Simulation summary

Within MACE-MPA-0+D3(BJ) (machine-learned potential), a neutral indium-on-gallium antisite defect (InGa) in InGaO3 (indium gallium oxide) (space group R3c) (40 atoms per supercell, pure elements as reference) is found to have a formation energy of 0.97 eV. The (10-10) surface of FePd (space group R-3m) (6.3 Å film) was studied in GGA-PBE, where its mean distance to the closest neighbouring atom equals 2.531 Å, its geometric slab thickness excluding atomic radii equals 5.108 Å and its shortest interatomic contact equals 2.412 Å. Within DFT-LDA, MnHgSe2 (manganese mercury selenide) (space group Cm) is found to have a max. atomic spin moment ms of 4.072 Bohr magnetons. GeSiO4 (space group P2_1/c) was studied in GGA-PBEsol, where its cell parameter a equals 5.110 Å, its b lattice parameter equals 4.312 Å, its length of lattice vector c equals 5.109 Å, its calculated density equals 5.318 g cm⁻³, its mean distance to the closest neighbouring atom equals 1.784 Å and its angle β between the conventional lattice vectors a and c equals 114.0 degrees. CdInGaSe4 (cadmium indium gallium selenide) (space group P222) was studied in GGA-PBEsol, where its theoretical bandgap equals 0.84 eV. Within GGA-PBEsol, a cadmium atom occupying an aluminum lattice site (CdAl) (next to 10 Al and 2 Ni) in NiAl3 intermetallic (space group Cmmm) (1 of 24 replaced) is found to have a D(E) averaged from about 0.4 eV below to about 0.4 eV above EF of 0.432 states/eV per atom. Within BLYP, Pb4SnS2Te3 (space group R-3m) (remark: doubtful: it includes the strain energy of another functional's geometry) is found to have a formation enthalpy of -0.42 eV per atom. A neutral molybdenum vacancy (VMo) (next to 6 Se) in a sheet of WMo2S2Se4 (27 atoms per supercell, pure elements as reference) was studied in GGA-PBE, where its formation energy equals 5.73 eV. ZnGeN2 (space group P21/c) was studied in PET-OMAD-S+D3(BJ) (machine-learned potential), where its volume equals 11.7 A^3/atom. Experimentally, ZnGeN2 (Pna21) has a volume of 11.40 Å³/atom (diffraction). Within HSE06@PBE, an ultrathin sheet of BiSbSeTe2 (space group C2/m) (2-layer stack) is found to have a theoretical bandgap of 0.69 eV. Within GGA-PBE, a neutral lanthanum vacancy (VLa) in La2PbSnO6 (lanthanum lead tin oxide) (space group R-3) (30 atoms per supercell) (remark: doubtful) is found to have a net spin magnetisation per cell of 0.121 Bohr magnetons and a max. atomic spin moment ms of 0.025 Bohr magnetons. Within r²SCAN, MgZnSc4S8 (space group F-43m) is found to have a directionally averaged hole effective mass (harmonic mean) of 0.530 m_0 and a mixing energy relative to MgSc2S4 and ZnSc2S4 in the Fd-3m structure of 1.878 meV atom⁻¹. Within PET-OMAD-S (machine-learned potential), blue gold (AuIn2) is found to have a volume of 23.3 A^3/atom. In experiments on AuIn2 (Fm-3m), the volume is 22.91 Å³/atom (diffraction). Within r²SCAN, a gallium atom occupying a silicon lattice site (GaSi) (next to 4 Si) in SnSi7 (tin silicide) (space group P-43m) (1 of 28 replaced) is found to have a cell parameter a of 5.585 Å, an average of the 4 shortest interatomic distances from the doping site of 2.417 Å and a ΔV/V (per-atom volumes) of 0.405 %. Within PET-OMat-S (machine-learned potential), a neutral molybdenum-on-selenium antisite defect (MoSe) in WMoS2Se2 (space group P-6m2) (24 atoms per supercell, pure elements as reference) (remark: doubtful: it includes the strain energy of another functional's geometry) is found to have a formation energy of 4.61 eV. Within GGA-PBEsol, the (11-20) surface of Cd2PI (space group R3m) (6.5 Å film) is found to have a mean distance to the closest neighbouring atom of 2.544 Å, a geometric slab thickness excluding atomic radii of 4.845 Å and a shortest interatomic contact of 2.422 Å. a ZrNF(110) slab (space group F-43m) (d_slab = 7.3 Å) was studied in GGA-PBE (remark: doubtful: it includes the strain energy of another functional's geometry), where its surface energy γ equals 0.55 J m⁻². Within GGA-PBE, a germanium atom occupying a gallium lattice site (GeGa) in In2GaAlP4 (indium gallium aluminum phosphide) (space group P3m1) (1 of 4 replaced) (remark: doubtful: the moment doesn't fit the electron count, so bands are partly filled on this k-mesh) is found to have a net spin magnetisation per cell of 0.560 Bohr magnetons and a max. atomic spin moment ms of 0.071 Bohr magnetons. an In2CS(11-20) slab (space group R3m) (d_slab = 11.5 Å) was studied in DFT-LDA, where its E_vac − E_CBM equals 4.79 eV. an Al2PSb(11-20) slab (space group R3m) (d_slab = 6.2 Å) was studied in DFT-LDA, where its E_vac − E_CBM equals 5.19 eV. Within SCAN, an ultrathin sheet of BiSbTe3 (space group P2_1/m) (2-layer stack) is found to have a valence band maximum below the vacuum level of 4.91 eV. NbP (niobium phosphide) (space group I4_1md) was studied in r2SCAN+rVV10 (remark: doubtful: it includes the strain energy of another functional's geometry), where its formation enthalpy equals -1.08 eV per atom. Within MEAM (force field), Ti3Co intermetallic (space group Pm-3m) (remark: doubtful: the cell is unstable against strain in DFT) is found to have a compression modulus of 133 GPa. Within GGA-PBEsol, a germanium atom occupying an antimony lattice site (GeSb) (next to 3 Al and 1 In) in InAlSb2 (indium aluminum antimonide) (space group R3m) (1 of 14 replaced) is found to have an energy of substitution of 0.72 eV.